First-principles data

DD-RSH-CAM gives a substitutional Al impurity at the Mn site in α-PbO2-type manganese difluoride (1 out of 8) (remark: doubtful: the moment doesn't fit the electron count, so bands are partly filled on this k-mesh) a calculated widest gap near the Fermi level of 6.684 eV, a calculated gap between filled and empty levels of 0.000 eV, a net spin moment of the cell of 5.25 μB and a largest spin moment on one atom of 4.771 μB. Measurements on undoped MnF2 (phase not stated) find a band gap of 9.9 eV (polymorph uncertain). r2SCAN gives a neutral Se vacancy in AgCd2AlSe4 (I-42m) (32-atom cell) a calculated widest gap near the Fermi level of 1.499 eV and a calculated gap between filled and empty levels of 1.499 eV. HSE06 gives a substitutional Bi impurity at the Sn site in tetragonal strontium orthostannate (P4$_{2}$/ncm, tetragonal) (1 out of 4) a calculated widest gap near the Fermi level of 1.742 eV and a calculated gap between filled and empty levels of 0.000 eV. When undoped Sr2SnO4 (Cmce) is measured, the optical gap is 4.6 eV (roughly, at an unstated temperature, by optical absorption). DD-r2SCANH predicts that a substitutional Si impurity at the N site in monoclinic H$_{6}$NC$_{2}$OCl (P2$_{1}$/m, monoclinic) (1 out of 4) (remark: doubtful) has a calculated widest gap near the Fermi level of 4.921 eV. HSE06 gives tetragonal Ga$_{5}$InP$_{6}$ (P$\bar{4}$m2, tetragonal) a calculated widest gap near the Fermi level of 2.206 eV and a calculated gap between filled and empty levels of 2.206 eV. rVV10 predicts that a neutral Te vacancy (next to 2 Mo and 1 W) in WMo3Se6Te2 (Pm) (24-atom cell) has a calculated widest gap near the Fermi level of 0.345 eV and a calculated gap between filled and empty levels of 0.345 eV. r2SCAN0 gives orthorhombic Al$_{3}$Ga$_{4}$As$_{7}$ (Imm2, orthorhombic) a calculated widest gap near the Fermi level of 2.702 eV and a calculated gap between filled and empty levels of 2.702 eV. PBEsol gives a neutral Sc vacancy defect (site 4 of 4) in orthorhombic AlIn$_{2}$Sc$_{5}$N$_{8}$ (C222, orthorhombic) (48-site supercell) a calculated widest gap near the Fermi level of 1.363 eV and a calculated gap between filled and empty levels of 0.000 eV. HISS predicts that a substitutional Cs impurity at the Na site (site 2 of 2) in rhombohedral SnSrNa$_{2}$I$_{6}$ (R3, rhombohedral) (1 out of 6) has a calculated widest gap near the Fermi level of 3.848 eV and a calculated gap between filled and empty levels of 3.848 eV. HSE06 predicts that Sᵢ⁰ in monoclinic ordered Rb₀.₅K₀.₅SbS₂ (C2) (supercell of 32 atoms) has a calculated widest gap near the Fermi level of 1.892 eV and a calculated gap between filled and empty levels of 1.892 eV. HSE06 predicts that triclinic Bi$_{2}$Ag$_{4}$Sb$_{2}$TeSe$_{7}$ (P1, triclinic) (dopant pair: middle) (remark: doubtful: the cell isn't fully relaxed) has a calculated widest gap near the Fermi level of 0.561 eV, a calculated gap between filled and empty levels of 0.561 eV and an interaction energy of the pair (negative for attraction) of -0.093 eV. PBEsol+D3(BJ) predicts that a substitutional Sb impurity at the In site in CuAu-ordered copper indium sulfide (dopant: Sb, 12.5%) has a calculated widest gap near the Fermi level of 0.473 eV and a calculated gap between filled and empty levels of 0.473 eV. As measured, undoped CuInS2 (chalcopyrite, I-42d) has a band gap of 1.5 eV.